DFT results

We ran DFT-r2SCAN on InSe (I4/mcm) and found that its mean atomic volume is 28.3 Å3/atom.
When MnFe2Pd3 (P4/mmm, #123) (on the lattice of MnFe2Co3) is calculated with MS1, the magnetic moment per atom is 1.81 μB/atom.
We ran DFT-PBEsol on TiAu2Zn (P4/mmm, #123) and found that its basal-plane ρλ is 6.418 10⁻¹⁶ Ω m², its c-axis resistivity–mean free path product is 12.96 10⁻¹⁶ Ω m² and its polycrystalline Poisson's ratio ν (Hill average) is 0.393.
When NaLi4NBr2 (R-3m, #166) is calculated with DFT-PBEsol (remark: without LO-TO splitting), the highest optical phonon frequency at Γ is 669 1/cm.
We ran r2SCAN+rVV10 on α-GeSe (Pnma) (-0.5% uniaxial strain along [010]) and found that its mean atomic volume is 23.8 Å3/atom. Measurements on unstrained GeSe (Pnma) find a volume of 22.91 Å³/atom (diffraction).
When CsLi2Sb (Fm-3m, #225) is calculated with SevenNet-l3i5 (machine-learned potential), the mean atomic volume is 28.4 Å3/atom.
We ran DFT-HSE06 on γ-P3N5 (Imm2, #44) (at 8 GPa) and found that its calculated minimum direct band gap is 4.809 eV.
When LaIr2Al3 (P6/mmm, #191) is calculated with DFT-r2SCAN, the density ρ is 9.251 g/cm3, the ⟨d_NN⟩ is 2.696 Å, the cell parameter a is 5.530 Å, the c-axis lattice parameter is 4.095 Å and the La-site bond length averaged over the 18 nearest neighbours is 3.358 Å.
We ran DFT-PBEsol on Ge5C (P-3m1) and found that its mean atomic volume is 19.0 Å3/atom.
When MgZnPb2Br8 (C2/m, #12) is calculated with r2SCAN+D3(BJ), the mean atomic volume is 30.6 Å3/atom.
When beta-LiAlO2 is calculated with AM05, the ΔH_f is -2.73 eV/atom. Measurements on LiAlO2 (P41212) find a formation enthalpy of -1190 kJ/mol (298 K, Kubaschewski's thermochemical tables).
When InGaAs2 (Cm, #8) (+1.5% biaxial strain in the (001) plane) is calculated with r2SCAN+rVV10, the calculated minimum direct band gap is 0.306 eV. Experimentally, Ga0.5In0.5As (alloy, F-43m) has a band gap of 0.72 eV (polycrystal, 300 K, direct, n = 5e16 to 2.5e18 cm-3, photoconductivity).
We ran DFT-PBEsol on Ba2LuPO6 (Fm-3m, #225) and found that its mean atomic volume is 12.4 Å3/atom.
We ran PET-OMat-S (machine-learned potential) on TiTaAlC (P63mc) and found that its mean atomic volume is 14.3 Å3/atom.
We ran HSE03 on Sr2ZnGe3 (Cm, #8) and found that its DOS within ~0.2 eV of E_F is 0.161 states/eV per atom.
We ran DFT-PBEsol on TiAg (Pmma) and found that its magnetic moment per atom is 0.19 μB/atom.
When Hf2TiGeO8 (C222, #21) is calculated with SCAN+rVV10, the ΔH_f is -3.24 eV/atom.
When CsKBi2O5 (P1) is calculated with WC, the mean atomic volume is 22.9 Å3/atom.
We ran DFT-HSE06 on MgZn4Se2Te3 (I-4m2, #119) (+2.4% uniaxial strain along [001]) and found that its cell parameter a is 4.234 Å, its c-axis lattice parameter is 30.65 Å, its density ρ is 4.996 g/cm3, its ⟨d_NN⟩ is 2.595 Å, its shortest bond length from Mg to its first coordination sphere is 2.595 Å and its longest Mg bond length in the first coordination shell is 2.595 Å.
When ZrNbMoN3 (P-3m1, #164) is calculated with SevenNet-l3i5 (machine-learned potential), the ΔH_f is -1.03 eV/atom.
When RbB2NbO6 (R-3, #148) (on the lattice of KB2NbO6) is calculated with DFT-r2SCAN (remark: without LO-TO splitting), the highest optical phonon frequency at Γ is 1257 1/cm.
When Y2Si (I4/mcm) is calculated with r2SCAN+rVV10+SOC, the ΔH_f is -0.58 eV/atom.
We ran DFT-r2SCAN on RbNiAsF6 (P3, #143) (remark: without LO-TO splitting) and found that its highest optical phonon frequency at Γ is 508 1/cm.
When CuAlC4N4 (P-43m) is calculated with TPSS, the calculated minimum direct band gap is 3.158 eV.
When Sr2PtZn (Amm2) is calculated with DFT-r2SCAN, the cell parameter a is 4.454 Å, the lattice constant b is 4.514 Å, the c-axis lattice parameter is 11.37 Å, the density ρ is 6.329 g/cm3 and the ⟨d_NN⟩ is 2.870 Å.
We ran r2SCAN+SOC on ZrIr2Zn (P4/mmm, #123) and found that its ΔH_f is -0.71 eV/atom.
We ran MACE-MPA-0 (machine-learned potential) on Cu2AgZn (P4/mmm) and found that its Hill shear modulus is 24.79 GPa, its modulus of elasticity (Hill average) is 68.92 GPa, its c11 is 115.1 GPa, its c12 is 92.63 GPa, its c13 is 105.6 GPa and its c33 is 112.1 GPa.
When LaCu2Au (P4/mmm, #123) is calculated with DFT-HSE06 (remark: without LO-TO splitting), the highest optical phonon frequency at Γ is 139 1/cm.
When Mg2Cd3Se3Te2 (R3m) is calculated with DFT-PBEsol, the mean atomic volume is 29.8 Å3/atom.
We ran DFT-r2SCAN on SrRhAl4Si2 (P4/mmm, #123) and found that its mean atomic volume is 18.4 Å3/atom.
When BaLuF5 (P4/mmm) is calculated with PET-MAD-S 1.6 (machine-learned potential) (remark: without LO-TO splitting), the highest optical phonon frequency at Γ is 440 1/cm.
When YTlSnI6 (P312) is calculated with DFT-HSE06, the calculated minimum direct band gap is 3.527 eV and the hole effective mass (harmonic mean over directions) is 2.648 m0.